Simulation summary

Within PBE, Ni2HgPb (space group P-6m2) is found to have a formation energy of 0.08 eV per atom. Within LDA, Sc2Ge2S5 (space group P-3m1) (remark: doubtful: it includes the strain energy of another functional's geometry) is found to have a formation energy of -1.25 eV per atom. Within r²SCAN, δ′-NbN (space group P6_3/mmc) is found to have a formation energy of -1.18 eV per atom. As measured, NbN (hexagonal) has a formation enthalpy of -56.8 kcal/mol. Within vdW-DF, W2Mo2Se3Te5 (space group Pm) (remark: doubtful: it includes the strain energy of another functional's geometry) is found to have a formation energy of -0.17 eV per atom. Within SevenNet-l3i5 (machine-learned potential), NaLiMn2S4 (space group Pmm2) (remark: not the ground state) is found to have a formation energy of -0.81 eV per atom. Within rev-vdW-DF2, Ni3Al4 (space group C2/m) (remark: doubtful: it includes the strain energy of another functional's geometry) is found to have a formation energy of -0.42 eV per atom. Within PBEsol, SiGeO4 (space group C222_1) is found to have a formation energy of -2.18 eV per atom. Within PET-OMat-S (machine-learned potential), Ru3TiAl2 (space group P-3m1) is found to have a formation energy of -0.71 eV per atom. Within r²SCAN, ZrWC (space group P3m1) (remark: doubtful: it includes the strain energy of another functional's geometry) is found to have a formation energy of -0.42 eV per atom. rock-salt ScS (space group Fm-3m) was studied in PBEsol, where its formation energy equals -2.03 eV per atom. In experiments on it, the formation enthalpy is -413 kJ/mol, or -2.14 eV/atom (powder, 298 K, mass-loss Knudsen effusion). Within PBEsol, MgZn3Si4N8 (space group P1) is found to have a formation energy of -1.03 eV per atom. Within r²SCAN+rVV10, Bi4S3Te3 (space group Cm) (remark: doubtful: it includes the strain energy of another functional's geometry) is found to have a formation energy of -0.34 eV per atom. InGaSe3 (space group R3c) was studied in PBE, where its formation energy equals -0.42 eV per atom. Within SevenNet-0 (machine-learned potential), PbZr3O4F6 (space group Fm-3m) is found to have a formation energy of -3.28 eV per atom. Within PET-OMat-S+D3(BJ) (machine-learned potential), BiVC2 (space group P6_3mc) is found to have a formation energy of 0.96 eV per atom. Within PBEsol, D022 ZrAl3 (space group I4/mmm) (remark: doubtful: it includes the strain energy of another functional's geometry) is found to have a formation energy of -0.47 eV per atom. In experiments on ZrAl3 (D023 tetragonal (tI16), I4/mmm), the formation enthalpy is -206.4 kJ/mol, or -0.5348 eV/atom (298 K, solution calorimetry in liquid Al). GaAlNP (space group P3m1) was studied in PET-OMat-S+D3(BJ) (machine-learned potential), where its formation energy equals -0.44 eV per atom. MgZn4S5 (space group Imm2) was studied in r²SCAN+D3(BJ)-ATM, where its formation energy equals -1.16 eV per atom. MgCd2SeTe2 (space group P3m1) was studied in PBE, where its formation energy equals -0.68 eV per atom. La2AgCuSe4 (space group Pma2) was studied in BLYP (remark: doubtful: it includes the strain energy of another functional's geometry), where its formation energy equals -1.27 eV per atom. Within LDA, an atomically thin sheet of TiSnS2Se2 (space group P2/m) (1 ML) is found to have a formation energy of -0.74 eV per atom. RuNiSi2 (space group Pmn2_1) was studied in PBE, where its formation energy equals -0.59 eV per atom. Within LDA, SnSi3 (space group P3m1) (remark: doubtful: it includes the strain energy of another functional's geometry) is found to have a formation energy of 0.14 eV per atom. MgZnGe2Te6 (space group Pm) was studied in PBE (remark: doubtful: it includes the strain energy of another functional's geometry), where its formation energy equals -0.16 eV per atom.